Within r²SCAN, BaTiTeO6 (P-31c) is found to have a bulk over shear modulus of 2.36, a longitudinal sound speed of 5.53 km/s, a transverse sound speed of 2.88 km/s, a mean sound speed of 3.22 km/s, a Debye temperature of 388 K and a minimum lattice thermal conductivity of 1.0 W/(m K).
Within r²SCAN, LaAg2CuF8 (P-1) (remark: metallic, and in good metals electrons carry most of the heat) is found to have a bulk over shear modulus of 3.42, a longitudinal sound speed of 4.19 km/s, a transverse sound speed of 1.92 km/s, a mean sound speed of 2.16 km/s, a Debye temperature of 264 K and a minimum lattice thermal conductivity of 0.75 W/(m K).
LiMnCrO4 (Imma, orthorhombic) was studied in r²SCAN+U, where its bulk over shear modulus equals 1.81, its longitudinal sound speed equals 7.55 km/s, its transverse sound speed equals 4.26 km/s, its mean sound speed equals 4.74 km/s, its Debye temperature equals 658 K and its minimum lattice thermal conductivity equals 1.9 W/(m K).
TiMnAl6 (P4/mmm, tetragonal) was studied in r²SCAN (remark: metallic, and in good metals electrons carry most of the heat), where its bulk over shear modulus equals 1.13, its longitudinal sound speed equals 8.00 km/s, its transverse sound speed equals 5.10 km/s, its mean sound speed equals 5.61 km/s, its Debye temperature equals 679 K and its minimum lattice thermal conductivity equals 1.7 W/(m K).
Within r²SCAN+rVV10, beta-magnesium chloride (P-3m1, trigonal) is found to have a bulk over shear modulus of 1.68, a longitudinal sound speed of 4.21 km/s, a transverse sound speed of 2.43 km/s, a mean sound speed of 2.69 km/s, a Debye temperature of 286 K and a minimum lattice thermal conductivity of 0.64 W/(m K).
Within r²SCAN, UTcC2 (Pnma, orthorhombic) (remark: metallic, and in good metals electrons carry most of the heat) is found to have a bulk over shear modulus of 1.90, a longitudinal sound speed of 6.01 km/s, a transverse sound speed of 3.34 km/s, a mean sound speed of 3.72 km/s, a Debye temperature of 480 K and a minimum lattice thermal conductivity of 1.3 W/(m K).
phosphorus heptabromide (Pnma, orthorhombic) was studied in r²SCAN+rVV10, where its bulk over shear modulus equals 3.25, its longitudinal sound speed equals 2.11 km/s, its transverse sound speed equals 0.99 km/s, its mean sound speed equals 1.11 km/s, its Debye temperature equals 104 K and its minimum lattice thermal conductivity equals 0.23 W/(m K).
La3Sn2O (Pnma, orthorhombic) was studied in r²SCAN (remark: metallic, and in good metals electrons carry most of the heat), where its bulk over shear modulus equals 2.04, its longitudinal sound speed equals 3.80 km/s, its transverse sound speed equals 2.07 km/s, its mean sound speed equals 2.31 km/s, its Debye temperature equals 219 K and its minimum lattice thermal conductivity equals 0.45 W/(m K).
C10H4Br4N2 (P-1, triclinic) was studied in r²SCAN+rVV10, where its bulk over shear modulus equals 1.93, its longitudinal sound speed equals 2.58 km/s, its transverse sound speed equals 1.43 km/s, its mean sound speed equals 1.59 km/s, its Debye temperature equals 191 K and its minimum lattice thermal conductivity equals 0.49 W/(m K).
Within r²SCAN+U, Sc2AlCrO6 (R3, rhombohedral) is found to have a bulk over shear modulus of 1.96, a longitudinal sound speed of 8.86 km/s, a transverse sound speed of 4.88 km/s, a mean sound speed of 5.44 km/s, a Debye temperature of 747 K and a minimum lattice thermal conductivity of 2.2 W/(m K).
graphite (carbon) (P6_3/mmc, hexagonal) was studied in r²SCAN+rVV10, where its bulk over shear modulus equals 1.37, its longitudinal sound speed equals 11.9 km/s, its transverse sound speed equals 7.26 km/s, its mean sound speed equals 8.02 km/s, its Debye temperature equals 1160 K and its minimum lattice thermal conductivity equals 3.5 W/(m K). In the lab, it shows a longitudinal speed of sound of 4.21 km/s (graphite, sample density 2.17 g/cm3) and a Debye temperature of 413 K (graphite, compiled low-temperature limit). In the lab, C (diamond, Fd-3m) shows a transverse speed of sound of 12.8 km/s.
Within r²SCAN, Sc2HfRh3Si3 (Amm2, orthorhombic) (remark: metallic, and in good metals electrons carry most of the heat) is found to have a bulk over shear modulus of 1.94, a longitudinal sound speed of 6.19 km/s, a transverse sound speed of 3.42 km/s, a mean sound speed of 3.81 km/s, a Debye temperature of 453 K and a minimum lattice thermal conductivity of 1.2 W/(m K).
V2Se3 (C2/m, monoclinic) was studied in r²SCAN+rVV10, where its bulk over shear modulus equals 1.57, its longitudinal sound speed equals 3.62 km/s, its transverse sound speed equals 2.12 km/s, its mean sound speed equals 2.35 km/s, its Debye temperature equals 257 K and its minimum lattice thermal conductivity equals 0.59 W/(m K).
Within r²SCAN, brannerite-type zinc metavanadate is found to have a bulk over shear modulus of 1.62, a longitudinal sound speed of 5.02 km/s, a transverse sound speed of 2.92 km/s, a mean sound speed of 3.24 km/s, a Debye temperature of 432 K and a minimum lattice thermal conductivity of 1.2 W/(m K).
Within r²SCAN, CuCd2InS4 (I-42m, tetragonal) is found to have a bulk over shear modulus of 3.12, a longitudinal sound speed of 4.46 km/s, a transverse sound speed of 2.11 km/s, a mean sound speed of 2.38 km/s, a Debye temperature of 248 K and a minimum lattice thermal conductivity of 0.59 W/(m K).
Ti2PdPt2 (P4/mbm, tetragonal) was studied in r²SCAN (remark: metallic, and in good metals electrons carry most of the heat), where its bulk over shear modulus equals 4.73, its longitudinal sound speed equals 4.48 km/s, its transverse sound speed equals 1.82 km/s, its mean sound speed equals 2.06 km/s, its Debye temperature equals 244 K and its minimum lattice thermal conductivity equals 0.71 W/(m K).
Ba2SrFeO6 (Fm-3m, cubic) was studied in r²SCAN+U (remark: metallic, and in good metals electrons carry most of the heat), where its bulk over shear modulus equals 2.50, its longitudinal sound speed equals 5.43 km/s, its transverse sound speed equals 2.77 km/s, its mean sound speed equals 3.11 km/s, its Debye temperature equals 376 K and its minimum lattice thermal conductivity equals 1.0 W/(m K).
Y5Pd4Al (P4/mmm, tetragonal) was studied in r²SCAN (remark: metallic, and in good metals electrons carry most of the heat), where its bulk over shear modulus equals 2.55, its longitudinal sound speed equals 4.45 km/s, its transverse sound speed equals 2.26 km/s, its mean sound speed equals 2.53 km/s, its Debye temperature equals 269 K and its minimum lattice thermal conductivity equals 0.64 W/(m K).
HfNi2As (P6_3/mmc, hexagonal) was studied in r²SCAN (remark: metallic, and in good metals electrons carry most of the heat), where its bulk over shear modulus equals 2.49, its longitudinal sound speed equals 5.03 km/s, its transverse sound speed equals 2.57 km/s, its mean sound speed equals 2.88 km/s, its Debye temperature equals 356 K and its minimum lattice thermal conductivity equals 0.97 W/(m K).
Ag(O2)F (P2_1, monoclinic) was studied in r²SCAN+rVV10, where its bulk over shear modulus equals 2.74, its longitudinal sound speed equals 3.20 km/s, its transverse sound speed equals 1.59 km/s, its mean sound speed equals 1.78 km/s, its Debye temperature equals 223 K and its minimum lattice thermal conductivity equals 0.63 W/(m K).
Within r²SCAN+rVV10, Ca12Bi4PN3 (Im-3m) is found to have a bulk over shear modulus of 1.20, a longitudinal sound speed of 4.99 km/s, a transverse sound speed of 3.14 km/s, a mean sound speed of 3.45 km/s, a Debye temperature of 352 K and a minimum lattice thermal conductivity of 0.74 W/(m K).
Within r²SCAN, Sr2Au4GaSi3 (P-4m2, tetragonal) (remark: metallic, and in good metals electrons carry most of the heat) is found to have a bulk over shear modulus of 2.33, a longitudinal sound speed of 3.95 km/s, a transverse sound speed of 2.06 km/s, a mean sound speed of 2.31 km/s, a Debye temperature of 252 K and a minimum lattice thermal conductivity of 0.61 W/(m K).
Ta3S2 (I4/mmm, tetragonal) was studied in r²SCAN+rVV10 (remark: metallic, and in good metals electrons carry most of the heat), where its bulk over shear modulus equals 1.28, its longitudinal sound speed equals 3.78 km/s, its transverse sound speed equals 2.34 km/s, its mean sound speed equals 2.58 km/s, its Debye temperature equals 297 K and its minimum lattice thermal conductivity equals 0.70 W/(m K).
Within r²SCAN, SrSn4 (Cmcm) (remark: metallic, and in good metals electrons carry most of the heat) is found to have a bulk over shear modulus of 2.66, a longitudinal sound speed of 3.22 km/s, a transverse sound speed of 1.61 km/s, a mean sound speed of 1.81 km/s, a Debye temperature of 175 K and a minimum lattice thermal conductivity of 0.38 W/(m K). Experimentally, it has a Debye temperature of 170 K (roughly, from the low-temperature heat capacity, on a single crystal).